Within r2SCAN+D3(BJ), hexagonal ditungsten trinitride (at 3 GPa) is found to have a lattice constant a of 2.880 Å, a unit cell dimension c of 15.05 Å, a volumetric mass density of 12.59 g/cm³, an avg. NN distance r$_{NN}$ of 2.040 Å, a minimum first-shell distance around W of 1.998 Å and a maximum distance from W to its first-shell neighbors of 2.209 Å. Experiment gives W2N3 (P63/mmc) at ambient pressure a = 2.89, c = 15.286 Å.
SrCaSnO$_{4}$ (Cmcm) was studied in HSE06, where its lattice constant a equals 5.704 Å, its b equals 12.30 Å, its unit cell dimension c equals 5.705 Å, its volumetric mass density equals 5.150 g/cm³ and its avg. NN distance r$_{NN}$ equals 2.104 Å.